Computed values

trigonal Mo2V2S7Se [P3m1], neutral molybdenum antisite on the vanadium site (Mo_V) (next to 6 S), 36-atom host supercell / rVV10 / DOS within ~0.4 eV of E_F 0.304 states/eV per atom / spin polarization near the Fermi level -10.46 % / cell spin magnetic moment 2.66 Bohr magnetons / largest atomic spin magnetic moment 0.787 Bohr magnetons
rhombohedral HgCrF6 [R-3] / DFT-PBEsol / DOS within ~0.4 eV of E_F 0.485 states/eV per atom / spin polarization near the Fermi level 100 % / largest atomic spin magnetic moment 1.689 Bohr magnetons
ZnAlPS, (11-20) thin film, film thickness ~13 Å, plane indexed on the ordered lattice, As replacing the outermost P atoms / sX-LDA / CBM depth below vacuum 4.2 eV
rhombohedral Ca2MnRh3 [R-3m] / DFT-PBEsol / DOS within ~0.4 eV of E_F 0.767 states/eV per atom / largest atomic spin magnetic moment 3.194 Bohr magnetons
cubic KTlCl2 [Fm-3m], (110) slab, film thickness 10.6 Å / DFT (r2SCAN) / CBM depth below vacuum 1.7 eV
tetragonal Fe2RhAu [I4/mmm], (100) slab, film thickness 5.7 Å / DFT (r2SCAN) / surface energy γ 2.1 J/m2
ScAgGa [P63/mmc] / PET-MAD-S 1.6 (machine-learned potential) / E_form -0.5 eV/atom
tetragonal Cu2ZnSnS4 (CZTS) [I-42m], zinc-site molybdenum (Mo_Zn), 1/5 substitution / r2SCAN+rVV10 (remark: doubtful: the moment doesn't fit the electron count, so bands are partly filled on this k-mesh) / calculated largest energy gap near the Fermi level 0.399 eV / calculated electronic gap between occupied and empty levels 0.000 eV
tetragonal Sr2SnO4 (strontium orthostannate) [P42/ncm], tin-site palladium (Pd_Sn), 1/4 substitution / DFT-PBEsol / calculated largest energy gap near the Fermi level 0.997 eV / calculated electronic gap between occupied and empty levels 0.997 eV; vs experiment: undoped Sr2SnO4 (Cmce): optical gap 4.6 eV (roughly, at an unstated temperature, by optical absorption)
ScAlV2O8 [I-4m2] / TM / reciprocal of the direction-averaged inverse hole effective mass 2.442 mₑ
orthorhombic AuGaSe2 [Pna21], (010) slab, film thickness 8.5 Å / v2-sregTM / CBM depth below vacuum 3.7 eV
tetragonal Ti3WCo2 [P4/mmm] / hybrid DFT (HSE06) / calculated band gap 0.0 eV